| crystal | symmetry | system | measured | functional | remark | result |
|---|---|---|---|---|---|---|
| Hf3 Ir1 Ru2 | P4/mmm | - | - | HISS+SOC | - | theoretical VBM–CBM gap 0.00 eV |
| Ba1 O8 Si2 Sr2 Zn1 | P-3m1 | -2.25% biaxial strain in the (11-20) plane | - | DFT (PBEsol) | without LO-TO splitting | top zone-centre optical mode 1025 cm^-1 |
| Cd5 Hg1 S4 Se2 | P3m1 | - | - | hybrid DFT (HSE06) | - | theoretical direct band gap 1.392 eV |
| C1 Sc2 Zn1 | P6<sub>3</sub>/mmc | - | - | DFT (PBEsol) | - | volume per atom 16.8 A^3/atom |
| Ba1 In1 Sb1 | P3m1 | - | - | AK13 | - | theoretical VBM–CBM gap 0.86 eV |
| Ta4SbC2As | P-6m2 | - | - | DFT (LDA) | - | formation energy from the elements -0.53 eV atom⁻¹ |
| Al1 Bi1 Cd1 Se1 | R3m | - | - | DFT (r2SCAN) | - | polycrystalline shear modulus in the Voigt-Reuss-Hill approximation 20.93 GPa; aggregate Young's modulus Y (VRH) 54.66 GPa; elastic stiffness constant C<sub>11</sub> 78.83 GPa; elastic stiffness constant C<sub>12</sub> 31.83 GPa; elastic stiffness constant C<sub>13</sub> 27.79 GPa; elastic stiffness constant C<sub>33</sub> 89.34 GPa |
| RuAl2 | Fddd | +1% biaxial strain in the (100) plane | - | DFT (r2SCAN) | - | lowest q = 0 optical phonon frequency ν<sub>opt</sub> (minus sign if imaginary) 131.9 cm^-1 |
| Si2 Ta3 Ti1 | Fmm2 | +1.5% biaxial strain in the (001) plane, other dimensions held | - | hybrid DFT (HSE06) | - | DOS near E<sub>F</sub> (about ±0.2 eV) 0.447 states/eV per atom; total energy per atom referenced to zero strain 11.03 meV atom⁻¹; direction-averaged in-plane stress σ<sub>ip</sub> (positive for tension) 7.173 GPa |
| Ga1 In1 N4 Sc2 | Cmmm | +3.6% biaxial strain in the (100) plane, other dimensions held | - | Hartree-Fock | - | theoretical VBM–CBM gap 7.66 eV |
| ordered Mg<sub>0.5</sub>Zn<sub>0.5</sub>O | Pmmn | +1.5% biaxial strain in the (100) plane | Mg0.5Zn0.5O (alloy): band gap 4.5 eV (film, metastable solid solution) | DFT (r2SCAN) | - | theoretical VBM–CBM gap 3.00 eV |
| CoAsO4 | C2/m | at 4 GPa | - | r²SCAN+D3(BJ) | - | volume per atom 9.6 A^3/atom |
| cinnabar (HgS) | - | +3% biaxial strain in the (0001) plane, other dimensions held | unstrained HgS (red HgS, P3121): band gap 2.1 eV | HSE06+D3(BJ) | - | theoretical direct band gap 2.443 eV; total energy per atom referenced to zero strain 5.371 meV atom⁻¹; direction-averaged in-plane stress σ<sub>ip</sub> (positive for tension) 1.248 GPa |
| FeNbO4 | Pnc2 | - | FeNbO4 (monoclinic, ordered wolframite type, P2/c): highest zone-centre phonon 818 cm⁻¹ (powder, Raman) | DFT (PBEsol) | not the ground state; without LO-TO splitting | top zone-centre optical mode 806 cm^-1 |
| Co2 Ni1 Pt1 Zr8 | P422 | - | - | HSE03 | - | volume per atom 18.7 A^3/atom |
| In1 O4 P1 | F-43m | - | - | vdW-DF2 | - | theoretical direct band gap 2.194 eV |